DFT results

compound & symmetry & case & functional & remark & result & experiment \\
\hline
AuCoCuSn & No. 156 & - & r²SCAN & - & calculated bandgap 0.00 eV & - \\
SbSrTi & No. 139 & - & HSE & - & average volume per atom 27.6 Å^3/atom & - \\
SeSnSrTe & No. 25 & - & GGA-PBEsol & - & isotropic aggregate V_S 1.803 km/s; θ_D^el 188.6 K & - \\
Cu₄InSc & No. 216 & - & PET-OMAD-S (machine-learned potential) & - & formation enthalpy -0.29 eV atom⁻¹ & - \\
LaPtSi & I41md & - & rev-vdW-DF2 & - & calculated bandgap 0.00 eV & band gap = 0 eV (tI12, a metal, no gap) \\
Cs₂NaNbSe₄ & No. 121 & - & GGA-PBEsol & - & elastic constant C13 3.86 GPa; elastic constant C33 39.84 GPa; elastic constant C44 1.42 GPa; Poisson's ratio (Hill) 0.362 & - \\
SSb₃Sc₄ & No. 65 & cell parameters taken from Sc₄As₃S & r²SCAN & without LO-TO splitting & highest optical phonon frequency at Γ 336 1/cm & - \\
AgAuV₁₀ & No. 12 & - & GGA-PBEsol & - & ⟨d_NN⟩ (V site, 14-fold coordination) 2.774 Å & - \\
CNNb₄V₂ & No. 164 & - & HSE & - & net magnetic moment μ 0.54 Bohr magnetons per atom & - \\
GeO₄Ti & No. 119 & - & r²SCAN & without LO-TO splitting & highest optical phonon frequency at Γ 765 1/cm & - \\
hcp elemental lead & No. 194 & hexagonal close-packed starting structure & PET-OMAD-S (machine-learned potential) & - & θ_D^el 88.06 K & Pb (Fm-3m): Debye temperature = 105 K (compiled low-temperature limit) \\
NbP₂Ti & No. 160 & - & r²SCAN & - & electron-phonon resistivity at 300 K 35.2 μΩ·cm & - \\
AuTa₄ & No. 69 & - & EAM (force field) & doubtful: it relaxed to a cell whose proportions differ from the given one's by over 8%; without LO-TO splitting & highest optical phonon frequency at Γ 162 1/cm & - \\
half-Heusler ZrNiGe & F-43m & -1.5% biaxial strain in the (001) plane & PBEsol+DMFT & - & largest screened d-shell local moment in the paramagnetic phase 0.021 μ_B; maximum equal-time d-shell moment 1.015 μ_B & - \\
lithium iodide (LiI) & No. 164 & [1-100] axis strained uniaxially by -0.5% & r²SCAN+D3(BJ) & - & average volume per atom 31.9 Å^3/atom & unstrained LiI (Fm-3m): volume = 27.00 Å³/atom (diffraction) \\
Ba₂MgP₂ & No. 36 & - & PET-MAD-S 1.6 (machine-learned potential) & without LO-TO splitting & highest optical phonon frequency at Γ 289 1/cm & - \\
Ag₂SiTe₄Zn & No. 121 & - & r²SCAN & - & density ρ 5.678 g/cc; mean nearest-neighbour distance 2.622 Å; cell parameter a 6.085 Å; c-axis length 12.95 Å; ⟨d_NN⟩ (Te site, 4-fold coordination) 2.695 Å & - \\
Cu₃Mg₂Zn₃ & No. 38 & - & vdW-DF2 & doubtful: this method may have relaxed the cell to another structure than the given one & mean density of states in a window of roughly ±0.2 eV centred on E_F 0.283 states/eV per atom & - \\
Hg₂S₅Sn₂Zn & No. 119 & - & r²SCAN & - & average volume per atom 26.9 Å^3/atom & - \\
zinc-blende aluminium arsenide & No. 216 & - & PBEsol on HSE06 bands + spin-orbit coupling & - & directionally averaged electron mobility at 300 K 476.9 cm²/(V s); μ_h (300 K, directional average) 195.2 cm²/(V s) & electron mobility = 180 cm²/(V s) (cubic, 300 K), hole mobility = 105 cm²/(V s) (300 K, Hall mobility, relatively pure samples) \\
6H-ZnS & P63mc & - & HSE & - & average volume per atom 20.0 Å^3/atom & ZnS (4-layer polytype, P63mc): volume = 19.81 Å³/atom (diffraction) \\
NbRb₃Se₃Te & No. 160 & - & GGA-PBEsol & - & B_0 15 GPa & - \\
Ca₄S₃Se & No. 123 & pressurized to 0.5 GPa & GGA-PBEsol & - & ε(0) 11.8 & - \\
LiHfIrSn & F-43m & - & GGA-PBEsol & doubtful: two programs disagree under PBEsol & electron band mass 5.67 mₑ & - \\